How well do first-principles methods describe CsCl-type MnHg (Pm-3m)?

### Lattice constant a
| source | value | notes |
|---|---|---|
| PBEsol | 3.236 Å | calculated |
| PBE | 3.309 Å | calculated |
| experiment | 3.318 Å | α, CsCl type |
| experiment | 3.315 Å | CsCl type |
| experiment | 3.325 Å | diffraction |
| experiment | 3.314 Å | CsCl type, powder, 291 K, X-ray diffraction |

### Volume
| source | value | notes |
|---|---|---|
| r2SCAN | 18.25 Å³/atom | calculated |
| PET-OMat-S (machine-learned potential) | 18.48 Å³/atom | calculated |
| LDA | 15.92 Å³/atom | calculated |
| MACE-MPA-0 (machine-learned potential) | 18.29 Å³/atom | calculated |
| AM05 | 16.16 Å³/atom | calculated |
| revTPSS | 17.1 Å³/atom | calculated |
| PBE | 18.12 Å³/atom | calculated |
| PBEsol | 16.9 Å³/atom | calculated |
| RPBE | 18.46 Å³/atom | calculated |
| SevenNet-0 (machine-learned potential) | 18.54 Å³/atom | calculated |
| experiment | 18.38 Å³/atom | diffraction |

### Formation energy
| source | value | notes |
|---|---|---|
| RPBE | -0.07 eV/atom | calculated |
| PBEsol | 0.275 eV/atom | calculated |
| PBE | 0.279 eV/atom | calculated |
| MACE-MPA-0 (machine-learned potential) | 0.288 eV/atom | calculated |
| PET-OMat-S (machine-learned potential) | 0.311 eV/atom | calculated |
| r2SCAN | 0.041 eV/atom | calculated |
| revTPSS | 0.163 eV/atom | calculated |
| experiment | -1 kcal/mol, or -0.0217 eV/atom | formation enthalpy |

### Band gap
| source | value | notes |
|---|---|---|
| r2SCAN+rVV10 | 0.00 eV | calculated |
| rSCAN | 0.00 eV | calculated |
| SCAN | 0.00 eV | calculated |
| revTPSS | 0.00 eV | calculated |
| RPBE | 0.00 eV | calculated |
| revPBE | 0.00 eV | calculated |
| PW91 | 0.00 eV | calculated |
| LDA (VWN) | 0.00 eV | calculated |
| LDA | 0.00 eV | calculated |
| AM05 | 0.00 eV | calculated |
| PBEsol+SOC | 0.00 eV | calculated |
| PBEsol | 0.00 eV | calculated |
| r2SCAN | 0.00 eV | calculated |
| PBE | 0.00 eV | calculated |
| experiment | 0 eV | metallic, no gap |